Computed values

| formula | symmetry | case | experiment | functional | volume [Å³ per atom] |
|---|---|---|---|---|---|
| ordered Si1.5Ge1.5N4 | #146 | +1.5% uniaxial strain along [0001] | - | PBE+D3(BJ) | 10.7 |
| Ga3Al2P5 | Cm | - | - | DFT (LDA) | 19.9 |
| Mn3Sn | P63/mmc | -0.8% biaxial strain in the (0001) plane | - | DFT-PBEsol | 13.1 |
| Bi2Na2S3Se | #44 | -1.6% uniaxial strain along [001] | - | DFT-PBE | 24.5 |
| S10Sn4Zr | #164 | -0.8% biaxial strain in the (0001) plane | - | vdW-DF | 25.3 |
| SrCaTa2O6 | P4/mmm | - | - | DFT-PBE | 13.2 |
| Ni2InSn | Fm-3m | - | - | rSCAN | 15.3 |
| BaBiCu | #194 | at 1 GPa | BaBiCu (P63/mmc) at ambient pressure: volume 30.43 Å³/atom (diffraction) | MACE-MPA-0 (machine-learned potential) | 30.1 |
| AlB3In2N6 | #157 | - | - | DFT (r2SCAN) | 9.7 |
| NbSe5Ta | #38 | at 0.5 GPa | - | DFT-PBE | 28.9 |
| LN-type O3SnZn | - | - | - | DFT (r2SCAN) | 11.3 |
| Al4CuNi3 | #166 | +1% biaxial strain in the (0001) plane | - | DFT-PBEsol | 12.2 |
| ordered SnS1.5Se0.5 | #156 | +1% biaxial strain in the (0001) plane | - | PBEsol+D3(BJ) | 22.1 |
| Pb3S4Sn | #123 | - | - | PET-OMAD-S (machine-learned potential) | 25.2 |
| C2HfP2Ta3 | #156 | - | - | DFT-PBE | 14.2 |
| GaInO6Sc2 | #146 | +1% biaxial strain in the (0001) plane | - | DFT (LDA) | 11.3 |
| C3Mo3Sn2Zr2 | #156 | - | - | rev-vdW-DF2 | 18.0 |
| O4TaY | #119 | - | O4TaY (P2/c): volume 12.25 Å³/atom (diffraction) | MACE-MPA-0+D3(BJ) (machine-learned potential) | 15.0 |
| MoO6Sr2Zn | #225 | at 7.5 GPa | MoO6Sr2Zn (I4/m) at ambient pressure: volume 12.46 Å³/atom (diffraction) | DFT-PBE | 12.3 |
| Co3Ge2SiTi3 | #174 | at 8 GPa | - | PET-OMAD-S (machine-learned potential) | 12.5 |
| InBN2 | Cm | at 12 GPa | - | rev-vdW-DF2 | 10.2 |
| CoCu2Ga | #225 | - | - | MACE-MPA-0 (machine-learned potential) | 12.3 |
| Si3C | P3m1 | +0.8% biaxial strain in the (0001) plane | - | DFT (r2SCAN) | 15.2 |
| SnS | Pnma | -1% uniaxial strain along [001] | unstrained SnS (Pnma): volume 24.19 Å³/atom (diffraction) | SevenNet-l3i5 (machine-learned potential) | 25.4 |